Calculated properties

## zinc-blende germanium carbide [#216], +1% isotropic strain within the (001) plane
GGA-PBEsol results
remark: without LO-TO splitting
highest optical phonon frequency at Γ: 651 cm-1

## NbWS4, atomically thin sheet, isotropic in-plane strain of +3%
PET-OMat-S (machine-learned potential) results
remark: without LO-TO splitting
highest optical phonon frequency at Γ: 386 cm-1

## SiO2 (silicon(IV) oxide) [#19]
GGA-PBEsol results
remark: without LO-TO splitting
highest optical phonon frequency at Γ: 1184 cm-1
expt.: SiO2 (rutile (stishovite), P42/mnm): highest zone-centre phonon 967 cm⁻¹ (Raman scattering)

## Zr2Ti3N5 [Immm]
PET-OMat-S (machine-learned potential) results
remark: without LO-TO splitting
highest optical phonon frequency at Γ: 562 cm-1

## CoAg2Cu [#25]
EAM (force field) results
remark: without LO-TO splitting
highest optical phonon frequency at Γ: 213 cm-1

## Mg5STe4 [#160]
MACE-MPA-0 (machine-learned potential) results
remark: without LO-TO splitting
highest optical phonon frequency at Γ: 342 cm-1

## WPt3 [#139], -0.75% isotropic strain within the (001) plane
EAM (force field) results
remark: without LO-TO splitting
highest optical phonon frequency at Γ: 154 cm-1

## w-boron nitride, under uniaxial strain of +3% in the [11-20] direction, other dimensions fixed
GGA-PBEsol results
remark: without LO-TO splitting
highest optical phonon frequency at Γ: 1099 cm-1
expt.: unstrained BN (hexagonal, P63/mmc): highest zone-centre phonon 1370 cm⁻¹ (Lorentz oscillator parameters from literature infrared data)

## GaInN2 [#166]
GGA-PBEsol results
remark: without LO-TO splitting
highest optical phonon frequency at Γ: 562 cm-1

## GePbCSn [#156]
PET-OMat-S (machine-learned potential) results
remark: without LO-TO splitting
highest optical phonon frequency at Γ: 563 cm-1

## Re2CoGa [#225]
GGA-PBEsol results
remark: without LO-TO splitting
highest optical phonon frequency at Γ: 245 cm-1

## PdNiSi4 [#166]
MACE-MPA-0 (machine-learned potential) results
remark: without LO-TO splitting
highest optical phonon frequency at Γ: 320 cm-1

## AlSc2InN4 [#139]
GGA-PBE results
remark: without LO-TO splitting
highest optical phonon frequency at Γ: 548 cm-1

## ZnCl2 [P-3m1]
LDA results
remark: without LO-TO splitting
highest optical phonon frequency at Γ: 264 cm-1

## PtSi (platinum monosilicide) [#62], at the lattice parameters of NiSi
PET-OMat-S (machine-learned potential) results
remark: without LO-TO splitting
highest optical phonon frequency at Γ: 543 cm-1

## Ba2HfZrO6 [P4/mmm]
GGA-PBEsol results
remark: without LO-TO splitting
highest optical phonon frequency at Γ: 726 cm-1

## NbTaC2 [#123]
GGA-PBEsol results
remark: without LO-TO splitting
highest optical phonon frequency at Γ: 611 cm-1

## InGaPSb [#25], -0.8% isotropic strain within the (001) plane
GGA-PBE results
remark: without LO-TO splitting
highest optical phonon frequency at Γ: 292 cm-1

## fluorite-type CoSi2 [Fm-3m], -1% biaxial strain in the (001) plane
LDA results
remark: without LO-TO splitting
highest optical phonon frequency at Γ: 358 cm-1

## SnGeO4 [#65], at p = 2.5 GPa
rev-vdW-DF2 results
remark: without LO-TO splitting
highest optical phonon frequency at Γ: 759 cm-1

## In3AlPAs3 [#156]
r²SCAN results
remark: without LO-TO splitting
highest optical phonon frequency at Γ: 420 cm-1

## Sc2GeSiO7 [#8], at p = 4 GPa
GGA-PBE results
remark: without LO-TO splitting
highest optical phonon frequency at Γ: 1071 cm-1

## Ga3SbAs2 [#119]
PBE+D3 results
remark: without LO-TO splitting
highest optical phonon frequency at Γ: 254 cm-1

## SnSiO4 [#109]
rigid-ion Morse (force field) results
remark: without LO-TO splitting
highest optical phonon frequency at Γ: 994 cm-1

## Fe3Co2 [#69]
PET-OMat-S (machine-learned potential) results
remark: without LO-TO splitting
highest optical phonon frequency at Γ: 291 cm-1

## Zr2Ta5C7 [#12]
MACE-MPA-0 (machine-learned potential) results
remark: without LO-TO splitting
highest optical phonon frequency at Γ: 687 cm-1

## BaSrNbPbO6 [Pmmm]
MACE-MPA-0 (machine-learned potential) results
remark: without LO-TO splitting
highest optical phonon frequency at Γ: 668 cm-1

## CdHgTe2 [#156]
PW91 results
remark: without LO-TO splitting
highest optical phonon frequency at Γ: 145 cm-1

## BiP (bismuth monophosphide) [#160]
GGA-PBEsol results
remark: without LO-TO splitting
highest optical phonon frequency at Γ: 200 cm-1

## NaCuBr2 [#123]
LDA results
remark: without LO-TO splitting
highest optical phonon frequency at Γ: 245 cm-1

## Pb2RuTaO6 [#123]
MACE-MPA-0 (machine-learned potential) results
remark: without LO-TO splitting
highest optical phonon frequency at Γ: 664 cm-1

## NiAs2 (nickel diarsenide) [#225], under uniaxial strain of +1.5% in the [110] direction, other dimensions fixed
GGA-PBE results
remark: without LO-TO splitting
highest optical phonon frequency at Γ: 165 cm-1